First-principles data

Compound & Space group & System & Method & Remark & Result & experiment \\
\hline
K2NiCl4 & I4/mmm & (001) surface, 15.0 Å film & AM05 & - & density of states within about 0.2 eV of the Fermi level 0.298 states/eV per atom; spin polarisation near the Fermi level 16.18 %; largest spin moment on one atom 0.230 μB & - \\
YNiSiN & P4/nmm & - & r2SCAN+rVV10 & - & density of states within about 0.2 eV of the Fermi level 0.356 states/eV per atom & - \\
Fe₂PtNi₅ & Cmmm & Ru(Fe), 12.5% Ru & PBEsol & - & lattice constant a 7.169 Å; lattice constant b 7.150 Å; lattice constant c 3.556 Å; mean distance from the doped site to its 12 nearest neighbours 2.543 Å; change in volume per atom 0.858 % & - \\
HfZrCN & I-4m2 & neutral Hf vacancy (next to 4 C and 2 N), 32-atom cell & PBEsol & - & density of states within about 0.4 eV of the Fermi level 0.247 states/eV per atom & - \\
MoCuAl₄ & P4/mmm & Fe(Cu), 1 in 4 & r²SCAN & - & density of states within about 0.4 eV of the Fermi level 0.502 states/eV per atom; spin polarisation near the Fermi level -5.24 %; net spin moment of the cell 3.385 μB; largest spin moment on one atom 1.978 μB & - \\
Cd2SnBr6 & C2/m & sheet, 2 layers & SOGGA & - & ionization energy 6.2 eV & - \\
(101̄0)-oriented Hf₅MoN₆ surface & P6̄2m & 9.2 Å film & r²SCAN & - & surface energy 2.6 J/m2 & - \\
Rb₃KSn₂I₁₂ & P1 & - & r²SCAN & - & density 4.300 g/cm³; mean distance to the nearest neighbour 3.067 Å; lattice constant a 8.140 Å; lattice constant b 8.326 Å; lattice constant c 11.71 Å; mean distance from K to its 8 nearest neighbours 3.786 Å & - \\
AgBGeO₄ & I4̄ & V(Ge)⁰, 28-atom cell, from the pure elements & SevenNet-l3i5 (machine-learned potential) & - & defect formation energy 7.0 eV & - \\
WCo₄Al & P3̄m1 & - & r²SCAN & - & energy of formation 0.0 eV/atom & - \\
(112̄0)-oriented SnGe₄Se₂Te₃ surface & R3m & 8.3 Å film & HSE06 & - & ionization energy 4.9 eV & - \\
SrMgZn & - & slab cut parallel to the (001) plane, about 8 Å thick (on the ordered crystal's own axes), with Ca for the outermost Sr & PBEsol & - & mean distance to the nearest neighbour 2.997 Å; height between the outermost atoms 5.007 Å; distance from a replaced site to the nearest atom of the rest of the film 3.292 Å & - \\
Mn4SnO8 & C2/m & neutral O vacancy (site 3 of 3), 26-atom cell & OFR2 & not the ground state & net spin moment of the cell 32 μB; largest spin moment on one atom 4.132 μB & - \\
(001)-oriented Hf₅Ru₆Sn surface & Immm & 13.6 Å film & optB88-vdW & - & work function 4.8 eV & - \\
Cr₂InCl₆ & P3̄1m & - & r²SCAN & doubtful: differences from other cells or methods may come from unequal k-meshes, smearings or other settings & largest spin moment on one atom 3.282 μB & - \\
Pt₂AuSn₄ & R3̄m & - & r²SCAN & - & energy of formation -0.4 eV/atom & - \\
(100)-oriented BeHg₂Te₃ surface & Cmc2₁ & 6.5 Å film & GAM & - & computed smallest direct gap 1.290 eV & - \\
Mn2GeS4 & I41/amd & - & BLYP & - & density of states within about 0.4 eV of the Fermi level 0.677 states/eV per atom; spin polarisation near the Fermi level -47.24 %; largest spin moment on one atom 1.729 μB & Mn2GeS4 (orthorhombic, Pnma): ordered moment = 4.7 μB (for Mn, 4.2 K) \\
(100)-oriented ordered HgSe₀.₅Te₀.₅ surface & Pmn2₁ & 6.7 Å film & LAK & - & ionization energy 5.2 eV & - \\
Cu₂ZnSnSe₂Te₂ & Fmm2 & - & r²SCAN & doubtful: the average over energy may be far from the value at the Fermi level itself, and can even change the other way & density of states within about 0.4 eV of the Fermi level 0.144 states/eV per atom & - \\
(101̄0)-oriented YSc₂Pd₄In surface & R3̄m & 4.0 Å film & MS-PBEl & - & work function 3.1 eV & - \\
Ni4Cu3In3 & P-3m1 & Zn substituting for Cu (6-fold site), 1 in 9 & PBEsol & - & substitution energy -0.6 eV & - \\
B₄PAs₂Sb & Pmm2 & Si(P), 1 in 8 & r2SCAN+D3(BJ) & - & substitution energy 1.0 eV & - \\
ceria (CeO2) & Fm-3m & - & r2SCANh & - & computed band gap 3.1 eV & band gap = 3.2 eV (fluorite, single crystal, UV-visible absorption) \\